| Crystal | Space group | Case | Functional | Remark | Result | measured |
|---|---|---|---|---|---|---|
| zinc-blende cadmium(II) telluride | - | - | BLYP+D3(BJ)+SOC | - | cell volume per atom 34.5 Å³/atom | volume = 34.01 Å³/atom (diffraction) |
| TaAl | Cmmm | (010) surface, 6.3 Å film | GGA-PBE | - | near-Fermi-level density of states (DOS, window half-width ≈ 0.2 eV) 0.632 states/eV per atom | - |
| Na2HF | P4/mmm | (110)-oriented surface, 9.4 Å film | GGA-PBEsol | - | calculated E_g 3.68 eV | - |
| yttrium orthoniobate | P2/c | (001)-oriented surface, 10.6 Å film | GGA-PBE | - | surface energy 0.82 J/m2 | - |
| rosiaite-type lead metaantimonate | - | - | PBE0 | - | calculated width of the largest electronic gap close to E_F 4.053 eV; calculated gap between the highest occupied and lowest unoccupied levels 4.053 eV | band gap = 3.54 eV (powder, UV-vis diffuse reflectance) |
| MgCd2SeTe2 | P3m1 | Bi_Te center (next to 4 Cd), 1 in 8 | LDA | doubtful: the moment doesn't fit the electron count, so bands are partly filled on this k-mesh | cell spin magnetic moment 0.556 Bohr magnetons; maximum spin magnetic moment on a single atom 0.100 Bohr magnetons | - |
| ordered Al0.875In0.125Sb0.875As0.125 | Cm | - | GGA-PBEsol | - | ρ_calc 4.395 g/cm³; average nearest-neighbour interatomic distance 2.615 angstrom; cell parameter a 8.705 angstrom; lattice parameter b 17.39 angstrom; unit-cell parameter c 7.524 angstrom; cell angle beta (conventional cell) 125.2 ° | - |
| ordered NaTa0.75Nb0.25O3 | Im-3m | - | HSE06@PBE | - | calculated E_g 3.99 eV | - |
| ordered In0.5Al0.5N | R3m | (11-20)-oriented surface, 5.0 Å film | GGA-PBEsol | - | surface energy 1.72 J/m2 | - |
| ZnSiCS | R3m | isolated sheet, 1 layer | vdW-DF-C09 | - | calculated E_g 0.00 eV | - |
| rhombohedral potassium metaniobate | R3m | W_Nb center, 14.3% W | GGA-PBEsol | - | calculated width of the largest electronic gap close to E_F 1.412 eV; calculated gap between the highest occupied and lowest unoccupied levels 0.000 eV | - |
| ordered GaTe0.5Se0.5 | P6_3mc | isolated sheet, 4 layers | revTPSS | doubtful | IP 4.27 eV | - |
| Zn3S2Se | Cc | (010)-oriented surface, 17.2 Å film | HSE06@PBE | - | EA 3.23 eV | - |
| Zr3NbO8 | Pmm2 | V_Zr^{×} center (site 2 of 2), 24-atom cell | LDA | - | average outward relaxation of the first-neighbor shell around the defect 0.218 angstrom; greatest distance moved by any host atom 1.121 angstrom | - |
| Hf3ZrO8 | I-42m | V substituting for Hf (site 2 of 2), 1 in 6 | r²SCAN | - | cell spin magnetic moment 1 Bohr magnetons; maximum spin magnetic moment on a single atom 0.963 Bohr magnetons | - |
| ordered In0.25Ga0.75Se | Cm | isolated sheet, 1 layer | r2SCAN+rVV10 | doubtful: it includes the strain energy of another functional's geometry | ΔH_f -0.60 eV atom⁻¹ | - |
| Na4ZnCdS4 | I222 | (001) surface, 16.3 Å film | LDA | - | EA 3.05 eV | - |
| rock-salt muriate of potash | - | (110)-oriented surface, 11.3 Å film | GGA-PBE | - | IP 5.77 eV | KCl (Fm-3m): ionisation energy = 8.6 eV (slow-electron absorption) |
| In2AlP3 | I-4m2 | - | LDA | doubtful: it includes the strain energy of another functional's geometry | ΔH_f -0.33 eV atom⁻¹ | - |
| ordered Ge1.5Si1.5N4 | P-6 | O_N center (next to 3 Si), 1 in 16 | GGA-PBEsol | - | calculated width of the largest electronic gap close to E_F 2.522 eV; calculated gap between the highest occupied and lowest unoccupied levels 0.000 eV | - |
| Li5TiNAs2 | P4/mmm | substitutional vanadium impurity at the Ti site, 1 in 4 | GGA-PBEsol | - | cell parameter a 5.494 angstrom; unit-cell parameter c 3.947 angstrom; average distance from the impurity site to the 2 nearest atoms 1.925 angstrom; volume change per atom -1.044 % | - |
| Pb5SnS3Se3 | P1 | P_S center (next to 5 Pb and 1 Sn), 1 in 6 | GGA-PBEsol | doubtful | energy of substitution 1.42 eV | - |
| marcasite-type ruthenium diarsenide | Pnnm | (100)-oriented surface, 8.1 Å film | GGA-PBEsol | - | vacuum work function 4.82 eV | - |
| SiTiN2 | R-3m | (11-20)-oriented surface, 5.6 Å film | LDA | - | vacuum work function 4.38 eV | - |
| GaAlO3 | R3m | V_Al^{×} center (6-fold site), 40-atom cell | GGA-PBEsol | - | calculated width of the largest electronic gap close to E_F 2.315 eV; calculated gap between the highest occupied and lowest unoccupied levels 0.000 eV | GaAlO3 (alloy, R-3c): band gap = 6.45 eV (film, XPS energy-loss onset) |
| ordered Mg0.5Zn0.5S0.5Se0.5 | R3m | (11-20)-oriented surface, 8.1 Å film | r²SCAN | - | average nearest-neighbour interatomic distance 2.358 angstrom; film thickness (nucleus to nucleus) 6.689 angstrom; minimum interatomic distance 2.275 angstrom | - |
| hafnium pentatelluride | Cmcm | isolated sheet, 2 layers | r2SCAN+rVV10 | - | vacuum work function 4.44 eV | - |
| ordered W0.5Mo0.5Si2 | C2/m | - | optB88-vdW | - | near-Fermi-level density of states (DOS, window half-width ≈ 0.2 eV) 0.085 states/eV per atom | - |
| H2FeSO5 | C2/c | N substituting for O (4-fold site), 1 in 20 | LDA | - | cell spin magnetic moment 12.99 Bohr magnetons; maximum spin magnetic moment on a single atom 3.574 Bohr magnetons | - |
| magnesium metagermanate | C2/m | - | LDA | - | calculated minimum direct band gap 2.217 eV | MgGeO3 (Pbca): optical gap = 5.68 eV (polycrystal, 295 K, diffuse reflectance) |
| B2NP | R3m | (11-20) surface, 7.2 Å film | GGA-PBE | - | IP 5.03 eV | - |
| digold sulfide | Pn-3m | Cd_Au center, 1 in 16 | PBE+D3(BJ) | - | calculated gap between the highest occupied and lowest unoccupied levels 0.000 eV | - |